DFT results

CsP$_3$O$_8$ (P$\bar{1}$) by HSE06 → calculated E$_{gap}$ 6.7 eV
LaOS (Cmce) by G0W0 with spin-orbit coupling → calculated E$_{gap}$ 3.1 eV; vs experiment: optical gap = 2.56 eV (the onset of absorption within the sulphur pairs, at an unstated temperature, by diffuse reflectance, on a powder)
YCo$_2$Si$_2$ (I4/mmm) by r²SCAN+rVV10 → calculated E$_{gap}$ 0.0 eV
Ag$_2$ZnIn$_2$S$_5$ (C222$_1$) by HSE06 → calculated E$_{gap}$ 1.7 eV